crystal; space group; system; method; theoretical bandgap energy [eV]; lab value
SiGeO4; Cmmm; -; HSE06@PBE; 5.0; -
cuprite (dicopper oxide); -; pressurized to 16 GPa; rSCAN; 1.0; Cu2O (Pn-3m) at ambient pressure: band gap = 2.17 eV (300 K, direct)
BeZnS2; P-4m2; -; WC; 2.9; -
elpasolite Cs2NaInF6; -; -; DFT-HSE06; 7.8; -
antifluorite diberyllium carbide; -; -; GW (G₀W₀@PBE); 2.0; -
trilithium antimonide; Fm-3m; -; HSE06@PBE; 1.2; band gap = 1.25 eV (β)
molybdenum monophosphide; P-6m2; pressurized to 4 GPa; AM05; 0.0; MoP (P-6m2) at ambient pressure: band gap = 0 eV (a metal, no gap)
cubic strontium dichloride; -; pressurized to 3 GPa; HSE06@PBE; 6.8; SrCl2 (Fm-3m) at ambient pressure: band gap = 7.5 eV
cubic disodium sulfide; -; biaxial ε∥ = -1%, (001) plane; GW (G₀W₀@PBEsol); 4.3; -
rutile germanium oxide; -; -; HSE06@PBE; 3.4; band gap = 4.68 eV (rutile)
Hf2TiCN2; P-3m1; on the lattice of Hf2ZrCN2; DFT-PBEsol; 0.0; -
periclase (magnesium monoxide); -; pressurized to 1.5 GPa; HSE06@PBE; 6.6; MgO (Fm-3m) at ambient pressure: band gap = 7.7 eV (approximate)